Formula & Symmetry & Case & Theory & Remark & Result & observed \\
\hline
RuNiCuGa & F-43m, #216 & - & vdW-DF2 & without LO-TO splitting & maximum zone-center phonon frequency (no LO-TO splitting) 198 cm⁻¹ & - \\
V5Pt & Cmmm, #65 & - & DFT-HSE06 & - & Debye temperature from elastic constants 437.7 K & - \\
Cd6TeS4Se & Cm & - & DFT-r2SCAN & - & E_f -0.76 eV atom⁻¹ & - \\
calcium ferrite-type strontium indate & - & -0.8% biaxial strain in the (001) plane & DFT-PBEsol & - & low-frequency dielectric constant 14.0 & unstrained SrIn2O4 (Pnma): static permittivity 12.3 (polycrystal, 96.5% dense, microwave dielectric measurement) \\
CrFe4Pd & F-43m & - & DFT-HSE06 & - & average DOS within approximately ±0.2 eV of the Fermi level 0.267 states/eV per atom; spin polarisation near the Fermi level 6.42 %; isotropic shear modulus μ (Hill approximation) 66.83 GPa; Hill-averaged Young's modulus 171.0 GPa; C11 221.4 GPa; C12 82.86 GPa & - \\
RbYS2 & P63/mmc, #194 & - & DFT-r2SCAN & without LO-TO splitting & maximum zone-center phonon frequency (no LO-TO splitting) 313 cm⁻¹ & - \\
Hf3Zn2CdGa6 & C2/m, #12 & - & DFT-PBEsol & - & E_f -0.38 eV atom⁻¹ & - \\
ZnSiN2 & I-42d & at 1.5 GPa & SCAN & - & calculated bandgap 3.79 eV & - \\
TiIrZnCu & F-43m, #216 & - & DFT-HSE06 & - & E_f -0.31 eV atom⁻¹ & - \\
SnHg2ZnTe4 & P3m1, #156 & - & DFT-r2SCAN & - & atomic volume 35.9 Å³ per atom & - \\
Cd2Mg2STeSe2 & Amm2 & - & DFT-PBEsol & - & E_f -0.82 eV atom⁻¹ & - \\
Sr2LiSi & Amm2 & on the lattice of Sr2CuSi & DFT-HSE06 & - & calculated bandgap 0.00 eV & - \\
K3Bi3Te2SSe3 & Cm, #8 & - & DFT-r2SCAN & - & E_f -0.84 eV atom⁻¹ & - \\
lithium aluminate & I-42d, #122 & - & DD-RSH-CAM & - & calculated lowest direct bandgap 9.709 eV & - \\
L12 Pt3Ag & Pm-3m & - & PET-OMat-S (machine-learned potential) & without LO-TO splitting & maximum zone-center phonon frequency (no LO-TO splitting) 186 cm⁻¹ & - \\
SnCl3 & R-3, #148 & - & optB88-vdW & - & calculated lowest direct bandgap 2.355 eV & - \\
Cd3Hg3S4Se2 & P3m1, #156 & - & DFT-PBEsol & - & atomic volume 26.2 Å³ per atom & - \\
NbNi3Si4 & R3, #146 & - & MACE-MPA-0 (machine-learned potential) & - & wavenumber of the lowest-lying optical phonon at the Brillouin zone centre (negative if imaginary) 114.2 cm⁻¹ & - \\
HfTiGe2 & R-3m, #166 & - & DFT-r2SCAN & - & a 3.761 Å; unit-cell edge length c 18.19 Å; ρ 8.305 g/cm^3; mean nearest-neighbour distance 2.625 Å & - \\
zirconium carbosulfide MAX phase & - & +3% biaxial strain in the (10-10) plane & DFT-r2SCAN & - & atomic volume 16.2 Å³ per atom & unstrained Zr2CS (P63/mmc): volume 15.12 Å³/atom (diffraction) \\
cubic calcium metagermanate perovskite & - & - & DFT-r2SCAN & - & ρ 5.131 g/cm^3; mean nearest-neighbour distance 2.021 Å; a 3.733 Å; average distance from the Ge site to its 6 nearest neighbors 1.866 Å & CaGeO3 (perovskite, Pnma): density 5.17 g/cm³ \\
1T-niobium diselenide & - & -0.75% uniaxial strain along [1-100] & rVV10 & - & wavenumber of the lowest-lying optical phonon at the Brillouin zone centre (negative if imaginary) 140.7 cm⁻¹ & - \\
calcium indate & Fd-3m, #227 & - & SevenNet-0 (machine-learned potential) & without LO-TO splitting & maximum zone-center phonon frequency (no LO-TO splitting) 552 cm⁻¹ & - \\
Tl2HfZrS4Cl2 & Pm, #6 & - & r²SCAN+SOC & - & atomic volume 26.7 Å³ per atom & - \\
Tl2MnCl5Br & I4mm & - & DFT-PBEsol & - & harmonic average of the effective mass of holes over crystal directions 0.897 m_0; isotropic shear modulus μ (Hill approximation) 9.03 GPa; Hill-averaged Young's modulus 23.57 GPa; C11 34.41 GPa; C12 10.54 GPa; C13 15.64 GPa & - \\
BaCu2HfS4 & I222 & +2.4% uniaxial strain along [100] & GW (G0W0@r²SCAN) & - & calculated bandgap 2.17 eV & - \\
AgAl3Sb2Te2 & P-4m2, #115 & - & DFT-PBEsol & - & wavenumber of the lowest-lying optical phonon at the Brillouin zone centre (negative if imaginary) 33.17 cm⁻¹ & - \\
MgHf2Au3 & P4/mmm & at 2.5 GPa & DFT-PBEsol & - & average DOS within approximately ±0.2 eV of the Fermi level 0.730 states/eV per atom & - \\
NaAgF2 & P21/m, #11 & +2% uniaxial strain along [100], other dimensions held & DD-RSH-CAM & - & calculated lowest direct bandgap 6.192 eV & - \\
InGaAlP3 & Cm, #8 & - & DFT-r2SCAN & without LO-TO splitting & maximum zone-center phonon frequency (no LO-TO splitting) 428 cm⁻¹ & - \\
PbMg3SeTe3 & P3m1, #156 & - & DFT-PBEsol & doubtful & harmonic average of the effective mass of holes over crystal directions 0.703 m_0 & - \\
ZrTi3N4O2 & Cm, #8 & - & r²SCANh & - & calculated bandgap 1.30 eV & - \\